Simulation summary

At the EAM (force field) level, PdPt4Ti5 (No. 123) shows a volume of 16.2 Å3/atom.
According to r2SCAN+SOC, SnGaInPt3La3 (No. 6) has a volume of 23.1 Å3/atom.
According to r2SCAN, HgAg2GeSSe3 (No. 8) has a volume of 25.6 Å3/atom.
At the MACE-MPA-0 (machine-learned potential) level, InCdLiSe3 (No. 1) shows a volume of 27.9 Å3/atom.
At the r2SCAN+D3(BJ) level, SiGeS4 (No. 4) shows a volume of 23.6 Å3/atom.
At the PBEsol level, RhAsTe (P213) shows a volume of 19.4 Å3/atom.
According to PBEsol, InAgCu2P2O8 (No. 12) has a volume of 12.2 Å3/atom.
According to r2SCAN, In6AlGaPtO8 (F-43m) has a volume of 14.7 Å3/atom.
According to r2SCAN+rVV10, Al4InN2P3 (No. 160) has a volume of 17.1 Å3/atom.
At the PET-OMAD-S (machine-learned potential) level, SnRh2 (No. 62) shows a volume of 15.4 Å3/atom. In experiments on it, the volume is 15.94 Å³/atom (diffraction).
At the SG4 level, Ta5W3 (R32) shows a volume of 17.3 Å3/atom.
According to r2SCAN, SrPdGe3 (Fmm2) has a volume of 20.6 Å3/atom.
According to vdW-DF3-opt2, AuCl2 (Cmce) has a volume of 25.0 Å3/atom. Experiment gives AuCl2 (P-1) a volume of 25.38 Å³/atom (diffraction).
At the r2SCAN+D3(BJ) level, BiSb3S2Se4 (No. 6) shows a volume of 27.0 Å3/atom.
According to HSE06, GaInZnSe2Te2 (No. 5) has a volume of 29.6 Å3/atom.
According to EAM (force field), Al4Ni5Zr (No. 123) has a volume of 13.9 Å3/atom.